Simulation summary

- NbCoCu4 (space group F-43m), on the lattice of NbIrCu4: DFT-PBEsol magnetic moment 0.02 μB per atom
- MnRe2O8 (space group No. 164), +1.5% biaxial strain in the (0001) plane, other dimensions held: hybrid DFT (HSE06) (remark: not the ground state) magnetic moment 0.45 μB per atom
- NdAlSi2 (space group No. 164), +0.8% biaxial strain in the (0001) plane: HISS magnetic moment 0.78 μB per atom
- Mn2NiMg3 (space group No. 123), on the lattice of Mn2NiAl3: LAK magnetic moment 1.05 μB per atom
- EuMg2Ge2 (space group I4/mmm): DFT (r2SCAN) magnetic moment 1.44 μB per atom
- CrSiO3 (space group No. 51), on the lattice of ZnSiO3: DFT (r2SCAN) magnetic moment 0.80 μB per atom
- HfVSn2S8 (space group No. 156), spins ferromagnetic: rVV10 magnetic moment 0.08 μB per atom
- ReWS3Se (space group No. 156): r2SCAN-L magnetic moment 0.14 μB per atom
- Co21B6Sn2 (space group No. 225): MGGAC magnetic moment 1.01 μB per atom; vs experimental value: saturation moment per atom = 0.514 μB (tau (Cr23C6 type), per Co atom, extrapolated to 0 K and infinite field)
- SrCoNi4 (space group No. 187): DFT-PBEsol magnetic moment 0.57 μB per atom
- Mn2FePtNi8 (space group No. 8), +1.6% biaxial strain in the (100) plane: hybrid DFT (HSE06) magnetic moment 1.43 μB per atom
- MnFe14Al (space group Cmmm), +0.5% uniaxial strain along [001]: DFT-PBEsol magnetic moment 1.89 μB per atom
- Co2FeSi (space group Fm-3m), +3% uniaxial strain along [111], other dimensions held: DFT-PBEsol magnetic moment 1.32 μB per atom; vs experimental value: unstrained Co2FeSi (L2_1 Heusler, Fm-3m): saturation moment per atom = 1.492 μB (5 K, SQUID magnetometry)
- H2CoO2, sheet, spins parallel: mBEEF magnetic moment 0.60 μB per atom
- Mo2VS6 (space group No. 12): MGGAC magnetic moment 0.07 μB per atom
- Ni3In (space group P63/mmc), at 16 GPa: BLYP magnetic moment 0.11 μB per atom